DFT results

Crystal, Space group, Case, Functional, Result, experiment
trigonal Al1 N2 Sc1, P3m1, -, HSE, computed min. direct gap 4.493 eV, -
cubic Al1 N1, Fm-3m, "(110) biaxial strain, ε = -1.5%", r²SCAN, computed min. direct gap 6.690 eV, "Al1 N1 (F-43m): smallest direct gap = 5.93 eV (film, spectroscopic ellipsometry)"
rhombohedral As1 In4 P2 Sb1, R3m, -, GGA-PBE, stiffness matrix element C44 21.93 GPa; ν_VRH 0.286; Vickers hardness (empirical model) 3.672 GPa; aggregate compressional wave velocity VP 4.016 km s⁻¹; transverse wave speed cT in a polycrystalline solid 2.198 km s⁻¹; Debye temperature from elastic wave velocities 235.9 K, -
Sc2AlGaN4, Pm, -, GGA-PBE, V/N 12.8 Å³/atom, -